DFT results

Q: What does r2SCAN give for SnAlLa2 [Amm2] (remark: without LO-TO splitting)?
A: The highest optical phonon frequency at Γ is 244 cm^-1.

Q: What does PBEsol give for InPOS3 [P1] (remark: without LO-TO splitting)?
A: The highest optical phonon frequency at Γ is 973 cm^-1.

Task: estimate the r2SCAN result for Mg2CoPtCu4 [I4/mmm] (remark: not the ground state; without LO-TO splitting).
Answer: highest optical phonon frequency at Γ 331 cm^-1

Q: What does PBEsol give for Pd3In [Pmmn] (remark: without LO-TO splitting)?
A: The highest optical phonon frequency at Γ is 211 cm^-1.

In the lab, HgTe (zinc blende, F-43m) shows a highest zone-centre phonon of 116 cm⁻¹ (film, 1.5 K, resonant Raman scattering).
Task: estimate the PBEsol result for mercury telluride (HgTe) [P3221] (+3.6% shear, axes [11-20] and [0001]) (remark: without LO-TO splitting).
Answer: highest optical phonon frequency at Γ 168 cm^-1

Task: estimate the PBEsol result for Ge5Si2C [P3m1] ([11-20] axis strained uniaxially by -0.75%) (remark: without LO-TO splitting).
Answer: highest optical phonon frequency at Γ 729 cm^-1

Task: estimate the PET-MAD-S 1.6 (machine-learned potential) result for AgZn2W [P4/mmm] (remark: without LO-TO splitting).
Answer: highest optical phonon frequency at Γ 199 cm^-1

Q: What does r2SCAN give for PbCu2BeTe4 [I-4] (remark: without LO-TO splitting)?
A: The highest optical phonon frequency at Γ is 408 cm^-1.

Task: estimate the r2SCAN result for Cu2GeSTe2 [Imm2] (-1.5% uniaxial strain along [001]) (remark: without LO-TO splitting).
Answer: highest optical phonon frequency at Γ 285 cm^-1

When Si0.5Ge0.5 (diamond-type random alloy, Fd-3m) is measured, the highest zone-centre phonon is 490 cm⁻¹ (film, 300 K, Raman scattering).
Task: estimate the r2SCAN result for ordered Si0.5Ge0.5 [Fmmm] (pressure: 1 GPa) (remark: without LO-TO splitting).
Answer: highest optical phonon frequency at Γ 503 cm^-1

Q: What does HSE06 give for L12 Mn3Ge [Pm-3m] (remark: doubtful; without LO-TO splitting)?
A: The highest optical phonon frequency at Γ is 227 cm^-1.

Q: What does r2SCAN give for Zn2ZrO4 [Pbam] (remark: without LO-TO splitting)?
A: The highest optical phonon frequency at Γ is 684 cm^-1.